DFT results

Q: What does r²SCAN give for cubic Ba2ZrSnO6 [Fm-3m, No. 225] (no spin)?
A: The calculated E_g is 4.79 eV.
Experimentally, BaZr0.5Sn0.5O3 (alloy, Pm-3m) has a band gap of 4.2 eV (UV-vis diffuse reflectance at room temperature).

Task: estimate the HSE result for orthorhombic HgIBr [P212121, No. 19].
Answer: calculated minimum vertical gap between the valence and conduction bands 2.90 eV
In experiments on HgIBr (alloy, Cmc21), the band gap is 2.7 eV (approximate absorption edge from UV-vis diffuse reflectance).

Task: estimate the GGA-PBE result for cubic Ti6InTe [Pm-3, No. 200].
Answer: E_f -0.23 eV per atom

Q: What does r²SCAN give for tetragonal YF3 [I-4, No. 82]?
A: The magnetic moment is 0.00 μB/atom.

Q: What does r²SCAN give for CoPdF6 [R-3]?
A: The magnetic moment is 0.38 μB/atom.

Q: What does r2SCAN+rVV10 give for monoclinic K3O(N3) [P21/c, No. 14]?
A: The magnetic moment is 0.00 μB/atom.

Q: What does HSE give for rhombohedral TlSmTe2 [R-3m, No. 166] (remark: 4f levels left out)?
A: The calculated minimum vertical gap between the valence and conduction bands is 1.82 eV.

Q: What does GGA-PBE give for rhombohedral Zr2V3Mn [R-3m, No. 166]?
A: The E_f is -0.10 eV per atom.

Task: estimate the GGA-PBE result for LiCrV2O6 [C2/c].
Answer: E_f -2.20 eV per atom

Task: estimate the r2SCAN+U+rVV10 result for trigonal MnMoBr6 [P312, No. 149].
Answer: volume per atom 27.9 A^3/atom

Task: estimate the r²SCAN result for hexagonal RaRhO3 [P63/mmc, No. 194].
Answer: E_f -1.82 eV per atom

Q: What does r2SCAN+U give for rhombohedral Y2Cr3O12 [R3, No. 146]?
A: The calculated minimum vertical gap between the valence and conduction bands is 2.65 eV.

Task: estimate the r²SCAN result for orthorhombic Mo3B4 [Immm, No. 71].
Answer: volume per atom 9.6 A^3/atom

Q: What does r²SCAN give for trigonal Mn2ThO6 [P-31m, No. 162]?
A: The ρ is 6.87 g/cm³, the energy relative to competing phases is -18 meV per atom and the atomisation energy per atom is 6.03 eV per atom.

Q: What does GGA-PBE give for tetragonal CaLaCu2O4 [I-42m, No. 121]?
A: The ρ is 5.89 g/cm³, the energy relative to competing phases is 85 meV per atom, the atomisation energy per atom is 5.17 eV per atom and the Fermi-level density of states is 0.15 per eV per atom.

Task: estimate the r²SCAN result for monoclinic CsAgBi2O4 [C2/m, No. 12].
Answer: magnetic moment 0.00 μB/atom